Computed values

Experiment gives Sn (β, I41/amd) a vacancy formation energy of 0.51 eV. Within r2SCAN meta-GGA, a neutral Sn vacancy in alpha-Sn (Fd-3m) (32-atom cell, from the pure elements) (remark: doubtful: it includes the strain energy of another functional's geometry) is found to have a defect formation energy of 2.30 eV. Within r2SCAN meta-GGA, Sn4GeS3Te2 (0 1 0) (R3m, rhombohedral) (4.2 Å thick film) (remark: doubtful: it includes the strain energy of another functional's geometry) is found to have a surface formation energy of 0.07 J/m2. AlGaPAs (Pmc21, orthorhombic) was studied in MACE-MPA-0 (machine-learned potential), where its volume per atom equals 22.3 Å³/atom. A sheet of Pt3Se4S2 was studied in HSE06 hybrid DFT (remark: doubtful: it includes the strain energy of another functional's geometry), where its mixing enthalpy ΔH_mix with respect to PtSe2 and PtS2 in the same 2D structure equals 4.872 meV atom⁻¹. Within r2SCAN meta-GGA, Cd2HgSeTe2 (0 1 0) (Imm2, orthorhombic) (6.9 Å thick film) is found to have an EA of 4.08 eV. Within GGA-PBE, InGa2P2As (Imm2, orthorhombic) is found to have a formation energy per atom of -0.32 eV atom⁻¹. Experimentally, Si3N4 (P63/m) has a volume of 10.39 Å³/atom (200 K, diffraction). Within GGA-PBE, beta-Si3N4 (P63/m, hexagonal) is found to have a volume per atom of 10.6 Å³/atom. Within GGA-PBEsol, a Ti-on-Sc substitution (Ti_Sc) (site 3 of 4) in YSc4InN6 (Cm, monoclinic) (1 out of 8) is found to have an energy of substitution of 0.66 eV. Sn3PbTe4 (Pm-3m, cubic) was studied in MACE-MPA-0 (machine-learned potential), where its formation energy per atom equals -0.34 eV atom⁻¹. Within r2SCAN meta-GGA, a Br-on-Te substitution (Br_Te) (next to 1 Cd and 3 Hg) in Cd2HgSTe2 (P3m1, trigonal) (1 out of 8) is found to have a lattice parameter a of 4.487 Å, a lattice parameter c of 11.12 Å, a mean distance between the dopant and its 4 nearest neighbours of 2.998 Å and a lattice volume change on a per-atom basis of 1.130 %. La2TaSbO8 (Cm, monoclinic) was studied in HSE06 hybrid DFT (remark: doubtful: it includes the strain energy of another functional's geometry), where its energy of mixing ΔE_mix (reference states: LaTaO4 and LaSbO4, both in space group Cmc21) equals -1.326 meV atom⁻¹. Within PET-OMAD-S (machine-learned potential), the (11-20) surface of HfTaN2 (P-6m2) (4.5 Å film) is found to have a surface formation energy of 2.45 J/m2. Within GGA-PBE, a film with its surfaces parallel to the (110) planes of LuAuSn (thickness ≈ 7 Å) is found to have a calculated VBM–CBM gap of 0.00 eV. Within GGA-PBEsol, BaPbSO5 (Cm) (remark: doubtful: it includes the strain energy of another functional's geometry) is found to have a formation energy per atom of -1.99 eV atom⁻¹. Within PBE+D3(BJ), a neutral In interstitial in InGa3Se3S (P3m1) (32-atom cell, from the pure elements) is found to have a defect formation energy of 1.70 eV. GaAl5N6 (P31m, trigonal) was studied in GLLB-SC, where its calculated VBM–CBM gap equals 5.62 eV. A neutral Si vacancy (site 5 of 8) in SnGe3Si8 (P3m1) (36-atom cell, from the pure elements) was studied in GGA-PBEsol, where its defect formation energy equals 2.51 eV. Within SevenNet-l3i5 (machine-learned potential), trirutile-type MgBi2O6 is found to have an elastic constant C44 of 50.09 GPa and a ν_VRH of 0.301. Within HSE06@PBE, InGaAsP (0 1 0) (Pmc21, orthorhombic) (21.5 Å thick film) is found to have an ionisation energy of 5.18 eV. AlInGaPSb2 (1 1 0) (C2221, orthorhombic) (5.7 Å thick film) was studied in DFT-LDA, where its ionisation energy equals 4.57 eV. Within MACE-MPA-0 (machine-learned potential), a neutral Zn self-interstitial (Zn_i) in ordered Mg0.5Zn0.5O (Pmn21, orthorhombic) (vs. pure elements, 32 atoms/cell) is found to have a defect formation energy of 3.72 eV. Sc2GeSiO7 (Cm, monoclinic) was studied in MACE-MPA-0 (machine-learned potential), where its volume per atom equals 12.3 Å³/atom. Within r2SCAN meta-GGA, an As-on-Si substitution (As_Si) (next to 4 Pd and 2 Pt) in PtPdSi2 (P4mm, tetragonal) (1 out of 16) (remark: doubtful: it includes the strain energy of another functional's geometry) is found to have an energy of substitution of 1.16 eV. Within GGA-PBE, tetragonal LaNbO4 (0 0 1) (5.9 Å thick film) is found to have a surface formation energy of 0.59 J/m2. A neutral H interstitial defect (H_i) in epsilon-Ti2N (24-atom host supercell) was studied in GGA-PBE, where its largest displacement of a host atom equals 0.022 Å. Within GGA-PBEsol, Sn3Si15Ge17Sb (R3m, rhombohedral) (remark: doubtful) is found to have a largest local spin magnetic moment μ_spin of 0.013 μ_B. Within WC, the (100) surface of ScVSi2 (Pmn21) (3.6 Å film) is found to have an E_vac − EF of 3.95 eV. Within DFT-LDA, PbSnSSe (11-20) (R3m, rhombohedral) (8.5 Å thick film) is found to have an EA of 3.68 eV. A neutral Sr interstitial in SrBr2 (Pnma) (24-atom cell) was studied in HSE06@PBE, where its calculated largest gap near EF equals 3.707 eV and its calculated energy gap between occupied and unoccupied states equals 1.171 eV. Within GGA-PBE, CoNiAl2 (0 0 1) (Cmcm, orthorhombic) (6.1 Å thick film) is found to have a mean NN distance of 2.450 Å, a slab thickness between the outermost nuclei of 4.283 Å and a closest atom–atom distance of 2.401 Å. A Ge-on-Al substitution (Ge_Al) (next to 3 As and 1 Sb) in Al3As2Sb (Cm, monoclinic) (1 out of 15) was studied in GGA-PBE, where its energy of substitution equals 1.51 eV. Within GGA-PBE, Ti2CrSi6 (0 0 1) (C222, orthorhombic) (12.9 Å thick film) (remark: doubtful) is found to have an average DOS within approximately ±0.2 eV of the Fermi level of 0.674 states/eV per atom.